Cu8HgMn7O16 (P-1)
functional: r2SCAN+U
density: 5.85 g cm⁻³
E_hull (compound itself excluded from the hull): 65 meV atom⁻¹
total density of states (TDOS) at EF: 0.19 per eV per atom

GaSiTe (R-3m)
functional: HSE06
calculated direct gap Eg^dir: 1.71 eV
calculated E_gap with SO coupling: 1.29 eV

Sc2O3 (R-3c)
functional: SCAN
volume per atom: 11.6 Å³/atom
measured: Sc2O3 (Ia-3): volume 11.96 Å³/atom (diffraction)

BiTi2O6 (P-31m)
functional: r2SCAN
magnetic moment: 0.00 μB/atom